Computed values

Calculations on Sr2Al3Ge (space group No. 25) with PET-OMat-S (machine-learned potential) yield a min. optical phonon freq. at Γ (imag. as negative) of 80.52 cm^-1.
Calculations on CdSnPAs (space group No. 160) with MACE-MPA-0 (machine-learned potential) (remark: without LO-TO splitting) yield a highest phonon wavenumber at q = 0 (without LO–TO splitting) of 307 cm^-1.
Calculations on PtSi2 (space group No. 64) with DFT-HSE06 yield a calculated energy band gap of 0.00 eV.
Calculations on Ti4AuSiN2 (space group No. 187) with DFT-HSE06 yield a V/N of 12.6 A^3/atom.
In the lab, unstrained CaAl2O4 (P21/c) shows a volume of 12.73 Å³/atom (diffraction). Calculations on CaAl2O4 (space group No. 11) (+2.4% uniaxial strain along [100]) with rigid-ion Morse (force field) yield a V/N of 10.4 A^3/atom.
Calculations on TiW (space group P4/nmm) with RPA@r²SCAN yield a ΔH_f of 0.05 eV per atom.
With DFT-PBEsol, we obtain for IrAl6Si2 (space group No. 189) a V/N of 15.9 A^3/atom.
With PET-OMAD-S (machine-learned potential), we obtain for ordered Sc0.5In0.25Al0.25N (space group No. 166) a second-order elastic constant C44 of 96.80 GPa, a ν_H of 0.261, a longitudinal sound velocity v_l (polycrystalline) of 8.054 km s⁻¹, a polycrystalline shear wave velocity of 4.577 km s⁻¹ and a Debye temperature from elastic constants of 685.6 K.